Calculated properties

TeO3 (tellurium trioxide) in Pnma / the study of doping limits (r2SCAN, against HSE06's band edges) / p-type dopability limit above the valence band edge 1.12 eV / E_CBM − E_pin for n-type doping -2.03 eV
TiV3O4 in P-4m2 / DFT (r2SCAN) / volumetric mass density 5.66 g/cm^3 / decomposition energy (negative if stable) 174 meV per atom / cohesive energy 6.02 eV atom⁻¹ / Fermi-level density of states 0.35 per eV per atom
Ga5Al3GeO14 in Cm / DFT (r2SCAN) / bulk modulus K 188 GPa
Ca27RuC26Se9 in P3m1 / B3LYP / volumetric mass density 2.95 g/cm^3
Ba3AuO4 in Pmma / r2SCAN+rVV10 / enthalpy of formation -2.31 eV atom⁻¹
KTl3V2Sb2O12 in Pm / r2SCAN+rVV10 / computed minimum direct band gap 2.75 eV
WPd3 in P6_3/mmc, (30-31) surface / DFT (r2SCAN) / E_vac − E_F 4.94 eV
Ca3Pd12Ag in Im-3m, compare: mixture / BEEF-vdW / BEEF-vdW formation energy -0.408 eV atom⁻¹ / formation energy uncertainty from the BEEF-vdW ensemble 0.117 eV atom⁻¹ / spread of ΔE = E − E(competing-phase mixture) 62 meV per atom / fraction of ensemble samples in which its formation from the competing phases is energetically favourable 36 %
Co5Al4Si in P4/mmm, (001) surface / DFT (r2SCAN) / E_vac − E_F 4.71 eV
Mg5Cd3Hf4O16 in C2 / DFT (r2SCAN) / volumetric mass density 6.76 g/cm^3 / decomposition energy (negative if stable) 32 meV per atom / cohesive energy 5.88 eV atom⁻¹
Ni11CuSn2Te4 in P4mm / DFT (PBEsol) / modulus of rigidity 46 GPa / modulus of elasticity 122 GPa
HgTe in P42/mnm / r2SCAN+rVV10 / magnetization M 0.00 μB per atom
Rb4CaF6 in R-3c / r2SCAN+rVV10 / modulus of rigidity 16 GPa / modulus of elasticity 42 GPa
RbMnAs in P4/nmm / hybrid DFT (HSE06) / computed minimum direct band gap 1.71 eV
calcium scandium germanate garnet / DFT (r2SCAN) / bulk modulus K 131 GPa
CsTaW8Se6S12 in P6_3/mmc / r2SCAN+rVV10 / magnetization M 0.00 μB per atom
Ni3(BO3)2 (nickel orthoborate) in Pnnm / hybrid DFT (HSE06) / computed minimum direct band gap 5.00 eV / volumetric mass density 4.87 g/cm^3 / decomposition energy (negative if stable) -15 meV per atom
TiVZnC in P63mc / DFT (r2SCAN) (remark: the magnetic order is undecided) / magnetization M 0.06 μB per atom
Sr2IrO4 (distrontium iridium tetroxide) in I4_1/acd / DFT (r2SCAN) / V/N 13.9 A^3/atom; vs experiment: volume 13.89 Å³/atom (diffraction)
MgMo5Zn4Ga10 in I4/m / DFT (r2SCAN) / V/N 14.8 A^3/atom
Cs3KNa8(BO3)4 in Pmm2, F on O's site / the study of a defect in HSE06 (on r2SCAN's structures) / HSE06 dopant donor ionization energy E_C − E_D 0.61 eV / defect acceptor charge transition level (CTL) relative to E_V from the HSE06 hybrid functional 4.49 eV / deepest defect transition level measured from the nearer of the VBM and CBM (HSE06) 0.61 eV
Sr3Zn4As2O4 in I4/mmm / hybrid DFT (HSE06) / computed band gap E_g 1.15 eV
Sr3AlO4F in Pnma / hybrid DFT (HSE06) / computed minimum direct band gap 6.14 eV
Zn3PbSn2P6 in Fdd2 / r2SCAN+rVV10 / enthalpy of formation -0.20 eV atom⁻¹